DFT results

When hexagonal CsNiBr₃ (cesium nickel tribromide) (space group P6₃/mmc) is calculated with mBEEF, the net spin moment is 0.40 μ_B/atom.

We ran SevenNet-l3i5 (machine-learned potential) on tetragonal Mg₃WPt₁₂ (space group P4/mmm) and found that its lowest optical-branch frequency at the BZ center (negative for an imaginary mode) is 41.92 cm^-1.

When unstrained CaAuBi (F-43m) is measured, the volume is 26.80 Å³/atom (diffraction). We ran MS-PBEl on hexagonal CaAuBi (space group P6₃mc) (+3% biaxial strain parallel to (0001)) and found that its mean atomic volume is 27.3 A^3/atom.

When monoclinic Mg₂Pd₂Ga₃ (space group C2/m) (in the Mg₂Ni₂Ga₃ lattice) is calculated with DFT-r2SCAN, the nearest-neighbor distance averaged over all atoms is 2.493 Å and the average nearest-neighbor distance at the 10-coordinate Pd site is 2.614 Å.

When tetragonal Co₄CuAl₅ (space group P4/mmm) is calculated with DFT-r2SCAN, the formation energy is -0.50 eV/atom.

We ran DFT-PBEsol on rhombohedral MgLa₂SiS₆ (space group R-3) and found that its c33 is 107.0 GPa, its c44 is 11.39 GPa, its Poisson's ratio (Voigt–Reuss–Hill average) is 0.380, its vL (polycrystal) is 4.732 km/s, its isotropic aggregate VS is 2.083 km/s and its θD from elastic constants is 257.0 K.

When rhombohedral CuInSn (space group R-3m) is calculated with PET-OMat-S (machine-learned potential) (remark: without LO-TO splitting), the highest-frequency Γ mode without LO–TO splitting is 168 cm^-1.

When orthorhombic Ge₄SiC₃ (space group Pmm2) is calculated with r2SCAN+rVV10, the mean atomic volume is 17.4 A^3/atom.

We ran DFT-PBEsol on monoclinic Ta₂CrFeRu₂ (space group C2/m) (+4.5% strain applied along the [100] axis) and found that its DOS near EF (about ±0.2 eV) is 1.110 states/eV per atom, its spin polarisation in the vicinity of the Fermi level is -12.29 %, its largest single-site spin moment (m_max) is 1.417 μ_B, its E_strained − E_unstrained is 25.40 meV atom⁻¹ and its σ (uniaxial, tension positive) is 12.39 GPa.

We ran PBEsol+D3 on cubic SrSiCl₆ (space group Fm-3m) (in the BaSiCl₆ lattice) (remark: doubtful) and found that its hole conductivity effective mass (directional harmonic mean) is 2.688 mₑ.

When monoclinic Nb₃VAs₄Te₄ (space group C2) (at 6 GPa) is calculated with PBEsol+DMFT, the highest long-lived on-site d-electron moment in the paramagnetic (PM) phase is 1.474 μ_B and the largest instantaneous d-electron local moment is 2.285 μ_B.

When tetragonal PtPdFe₃ (space group I4mm) is calculated with EAM (force field) (remark: without LO-TO splitting), the highest-frequency Γ mode without LO–TO splitting is 284 cm^-1.

We ran r2SCAN0 on tetragonal Zn₂GePbP₄ (space group I-4) and found that its calculated lowest direct bandgap is 2.032 eV.

We ran DFT-r2SCAN on rhombohedral Zr₆CBi (space group R-3) (in the Zr₆CSb lattice) and found that its DOS near EF (about ±0.2 eV) is 0.522 states/eV per atom, its VRH shear modulus G is 58.08 GPa, its isotropic Young's modulus in the Voigt–Reuss–Hill (VRH) scheme is 149.5 GPa, its c11 is 196.6 GPa, its c12 is 70.18 GPa and its c13 is 79.85 GPa.

We ran DFT-PBEsol on monoclinic MgCrMoO₆ (space group Cm) and found that its mean atomic volume is 13.3 A^3/atom.

We ran DFT-r2SCAN on monoclinic La₄Ru₄AlGa (space group C2) ((100) plane strained biaxially by +2.4%, remaining dimensions unchanged) and found that its DOS near EF (about ±0.2 eV) is 0.460 states/eV per atom, its E_strained − E_unstrained is 13.78 meV atom⁻¹ and its half-trace of the in-plane stress tensor (compression negative) is 3.938 GPa.